Calculated properties

PBE+D3 gives ordered AlAs₀.₅Sb₀.₅ in P4̄m2 a V/N of 26 A^3/atom.
PBE gives InAl₅P₆ in Cm a V/N of 22 A^3/atom.
LDA gives ZnNSe₃ in C2/m a V/N of 19 A^3/atom.
GFN1-xTB (tight binding) predicts that B6N5P in Cm has a V/N of 11 A^3/atom.
PBE predicts that ordered PbTe₀.₂₅Se₀.₇₅ in Pm3̄m (under uniaxial strain of -3.6% in the [111] direction) has a V/N of 31 A^3/atom.
MACE-MPA-0+D3(BJ) (machine-learned potential) gives Sr₂ZrTiO₆ in P4mm a V/N of 13 A^3/atom.
PBE gives MnCoPd₃Fe₃ in Pmm2 a V/N of 14 A^3/atom.
PBE gives Ga₅AlP₆ in Cm (under uniaxial strain of -3% in the [010] direction) a V/N of 20 A^3/atom.
PBE predicts that AgCuAl2 in P-6m2 has a V/N of 15 A^3/atom.
LDA gives Hf₂ZrNb₃N₆ in P3m1 (+1% isotropic strain within the (0001) plane) a V/N of 11 A^3/atom.
PET-OMat-S (machine-learned potential) gives ordered In₀.₂₅Ga₀.₇₅N in P3m1 a V/N of 13 A^3/atom.
PBEsol gives CdZn4O5 in Cm (-1.6% biaxial strain in the (001) plane) a V/N of 12 A^3/atom.
PBE gives SrHfRu2Ge2 in Pmn21 (+1% uniaxial strain along [010]) a V/N of 20 A^3/atom.
PBEsol gives Mg₃FeSi₂O₈ in Pmc2₁ (+2% isotropic strain within the (001) plane) a V/N of 11 A^3/atom.
Experimentally, Li (Fm-3m) has a volume of 21.35 Å³/atom (diffraction). MS2 predicts that Li in Fm-3m (remark: doubtful: the k-mesh, or the interpolation on it, may be too coarse) has a V/N of 20 A^3/atom.
MACE-MPA-0+D3(BJ) (machine-learned potential) gives HfPtSe₄ in P2/m (-1.6% isotropic strain within the (100) plane) a V/N of 22 A^3/atom.
In the lab, CaB2SnO6 (R-3) shows a volume of 10.96 Å³/atom (diffraction). rSCAN gives nordenskiöldine (CaB₂SnO₆) a V/N of 11 A^3/atom.
PET-MAD-S 1.6 (machine-learned potential) predicts that ordered Hg₀.₅Zn₀.₅Te in R3m has a V/N of 32 A^3/atom.
Measurements on unstrained FeNi (P4/mmm) find a volume of 11.49 Å³/atom (diffraction). EAM (force field) gives tetrataenite (FeNi) (-2% isotropic strain within the (001) plane) a V/N of 10 A^3/atom.
PET-MAD-S 1.6 (machine-learned potential) gives MgBeZn₂S₄ in R3m (under uniaxial strain of -1.2% in the [11̄00] direction) a V/N of 19 A^3/atom.
MACE-MPA-0 (machine-learned potential) predicts that TaMoN₂ in P6̄m2 has a V/N of 11 A^3/atom.
PBE gives HfMoSe₄ in P4̄m2 a V/N of 22 A^3/atom.
PBE+U gives SrFeBO4 in Ccc2 a V/N of 16 A^3/atom.
r2SCAN predicts that AlGa₂N₃ in P3m1 has a V/N of 11 A^3/atom.
Measurements on unstrained CuInO2 (R-3m) find a volume of 13.60 Å³/atom (diffraction). PET-OMAD-S (machine-learned potential) predicts that delafossite CuInO₂ in R3̄m (+1.5% isotropic strain within the (112̄0) plane) has a V/N of 14 A^3/atom.
r2SCAN predicts that PbZnTe₂ in R3̄m (under 2 GPa) has a V/N of 28 A^3/atom.
PET-MAD-S 1.6 (machine-learned potential) predicts that ZrTiO4 in Cmmm has a V/N of 12 A^3/atom.
PBEsol gives In₂BAs₃ in P3m1 a V/N of 23 A^3/atom.
PET-OMat-S (machine-learned potential) gives GeSi₄C in Imm2 a V/N of 17 A^3/atom.
PET-OMat-S (machine-learned potential) gives K₂PtH₄ in I4/mmm (under uniaxial strain of -2.4% in the [100] direction) a V/N of 18 A^3/atom.
SevenNet-l3i5 (machine-learned potential) gives Nb2Cu in P4/mmm (remark: doubtful: it relaxed to a cell whose proportions differ from the given one's by over 8%) a V/N of 18 A^3/atom.
PBEsol predicts that Ga₅Al₅C₆As₂ in P3m1 (+1% isotropic strain within the (0001) plane) has a V/N of 14 A^3/atom.